First-principles data

- O5 Ta1 V1 [#6]: LDA volume per atom 11.9 Å3/atom; vs experiment: O5 Ta1 V1 (Pnma): volume = 16.19 Å³/atom (diffraction)
- Se8 Sn1 W3 [#25]: PBE+D3(BJ) volume per atom 21.4 Å3/atom